Simulation summary

- NbTi2C2N (Amm2): PBEsol mean atomic volume 10.5 Å^3/atom
- ferroelectric lithium tantalate (R3c): r2SCAN mean atomic volume 10.5 Å^3/atom [lab value: volume 10.56 Å³/atom (diffraction)]
- ZnNiTi4 (P4/mmm): HSEsol mean atomic volume 14.8 Å^3/atom
- scheelite-type HfSiO4 (I41/a), +2.4% biaxial strain in the (110) plane: MACE-MPA-0 (machine-learned potential) mean atomic volume 10.2 Å^3/atom [lab value: unstrained HfSiO4 (I41/amd): volume 10.73 Å³/atom (diffraction)]
- ordered AlAs0.2Sb0.8 (R3m), uniaxial strain ε = +3% along [1-100]: HSE06 mean atomic volume 28.5 Å^3/atom
- La2RhZnC (P4/mmm): PBEsol mean atomic volume 21.4 Å^3/atom
- VWGe2Si2 (Cm): PBEsol mean atomic volume 13.8 Å^3/atom
- Al3P2Sb (P3m1), -2.4% uniaxial strain along [11-20]: mBEEF mean atomic volume 22.8 Å^3/atom
- AgCu2I4 (P-42m), +2.4% biaxial strain in the (001) plane: r2SCAN mean atomic volume 33.0 Å^3/atom
- IrGa2 (P-62m): PBEsol mean atomic volume 14.7 Å^3/atom [lab value: IrGa2 (Cmcm): volume 15.32 Å³/atom (diffraction)]
- Si7C (Pmm2), uniaxial strain ε = -1.6% along [100]: WC mean atomic volume 17.0 Å^3/atom
- fluorite-type Sn2Pt (Fm-3m), -1% biaxial strain parallel to (111): OFR2 mean atomic volume 22.3 Å^3/atom [lab value: unstrained Sn2Pt (Fm-3m): volume 22.19 Å³/atom (diffraction)]